* BiClTe in P63mc, uniaxially strained by +0.75% along [0001]: DFT (LDA) computed band gap 1.13 eV; vs expt.: unstrained BiClTe (polar hexagonal layered, P63mc): band gap 0.7 eV (optical spectroscopy)
* Ga4S2SeTe, 2D slab: HSE06@PBE computed band gap 2.24 eV
* As3Ga5InP3 in P3m1, 3 GPa: HSE06@PBE computed band gap 1.51 eV
* α-CsI3Pb in Pm-3m: revPBE computed band gap 1.63 eV